Simulation summary

Formula & Symmetry & Case & Theory & V/N [Å³/atom] & lab value \\
\hline
PbGe & P3m1 & - & vdW-DF3-opt1 & 29.0 & - \\
YZrSb & I4/mmm & - & GAM & 25.4 & - \\
PrScPt$_2$Zn & F222 & - & DFT-PBEsol & 19.8 & - \\
B$_2$AsP & P$\bar{4}$m2 & 1 + 1 superlattice & BLYP & 13.3 & - \\
NbPt$_2$Ge$_3$ & Pm & - & DFT-r2SCAN & 17.0 & - \\
Ga2Al5As2Sb5 & R3m & +2.4% uniaxial strain along [0001] & DFT-HSE06 & 27.8 & - \\
Cu$_2$GaBSe$_4$ & I$\bar{4}$ & - & DFT-PBEsol & 18.9 & - \\
Ca$_2$Y$_2$AgAuTe$_6$ & Amm2 & +2% biaxial strain in the (001) plane & DFT-PBEsol & 28.7 & - \\
TaHfV$_2$N$_4$ & Pmm2 & - & DFT-HSE06 & 9.9 & - \\
InNi$_2$Sn & P4/mmm & - & AM05 & 15.2 & - \\
Lu4SiGe3O14 & R-3m & - & SevenNet-0 (machine-learned potential) & 10.7 & - \\
Cs4AuCuAs2 & C2/m & at 8 GPa & PET-OMat-S (machine-learned potential) & 28.3 & - \\
Hg$_2$SeS & Cmmm & - & DFT (LDA) & 27.6 & - \\
ordered ZnS0.25Se0.25Te0.5 & No. 156 & - & DFT-PBEsol & 24.3 & - \\
CdTi & P-6m2 & - & DFT-r2SCAN & 19.1 & CdTi (P4/nmm): volume = 18.88 Å³/atom (diffraction) \\
La$_2$O$_3$ & P$\bar{3}$m1 & at 8 GPa & PET-OMat-S (machine-learned potential) & 15.5 & La2O3 (Ia-3) at ambient pressure: volume = 18.62 Å³/atom (diffraction) \\